Task: estimate the r²SCAN result for orthorhombic NbPt2 [Immm] (biaxially strained by -0.8% in the (001) plane).
Answer: lattice parameter along the a axis 2.784 Å, b 3.938 Å, cell parameter along the c axis 8.575 Å, density 17.06 g/cc, mean nearest-neighbour (NN) spacing 2.784 Å and d_min(Nb–first shell) 2.784 Å
In experiments on NbPt2 (Immm), a = 2.801, b = 3.951, c = 8.459 Å (diffraction, on the paper's own axes).